NiCl2 (R-3m): calculated and measured properties

Formation energy. Calculations give -0.676 eV/atom with PBE and -1.267 eV/atom with HSE06. In the lab it is -73 kcal/mol, or -1.06 eV/atom (formation enthalpy, 298 K) and -305.3 kJ/mol, or -1.055 eV/atom (formation enthalpy, 298 K).

Band gap. Calculations give 4.26 eV with HSE06 and 1.20 eV with PBE. In the lab it is 4.7 eV (single crystal, 100 K, photoconductivity).